Simulation summary

TiNbCN (P$\bar{6}$m2, hexagonal) by DFT (PBEsol) → density of states within about 0.2 eV of the Fermi level 0.452 states/eV per atom, mean Fermi velocity 5.163 10⁵ m/s
AuCuBi (P4/nmm, tetragonal) by DFT (PBE) → density of states within about 0.2 eV of the Fermi level 0.365 states/eV per atom
In5Sn (R32) by r2SCAN meta-GGA → density of states within about 0.2 eV of the Fermi level 0.441 states/eV per atom
NbPtSi (F-43m), at 16 GPa by DFT-LDA → density of states within about 0.2 eV of the Fermi level 1.201 states/eV per atom, mean Fermi velocity 2.530 10⁵ m/s
HfSc$_{3}$N$_{4}$ (Pm$\bar{3}$m, cubic), +3% strain applied along the [001] axis by RPBE → density of states within about 0.2 eV of the Fermi level 0.153 states/eV per atom, energy relative to the unstrained cell 10.11 meV/atom, uniaxial stress, positive in tension 9.027 GPa
AlSb (aluminum antimonide) (I$\bar{4}$m2, tetragonal) by DFT (PBEsol) → density of states within about 0.2 eV of the Fermi level 0.388 states/eV per atom, mean Fermi velocity 11.66 10⁵ m/s
Nb (niobium) by r2SCAN meta-GGA → density of states within about 0.2 eV of the Fermi level 1.442 states/eV per atom, mean Fermi velocity 5.876 10⁵ m/s, shear modulus (Hill average) 28.49 GPa, Young's modulus (Hill average) 81.14 GPa, elastic constant C11 257.0 GPa, elastic constant C12 138.8 GPa; vs observed: shear modulus = 37.7 GPa, Young's modulus = 103 GPa (bcc, 298 K), C11 = 246 GPa (single crystal, 300 K), C12 = 135 GPa (single crystal, 300 K)
Fe3CoB2 (Fmm2), +0.8% biaxial strain in the (010) plane by DFT-LDA → density of states within about 0.2 eV of the Fermi level 0.779 states/eV per atom, spin polarisation near the Fermi level -1.31 %, largest spin moment on one atom 1.601 μB, energy relative to the unstrained cell 1.767 meV/atom, mean in-plane stress, positive in tension 4.304 GPa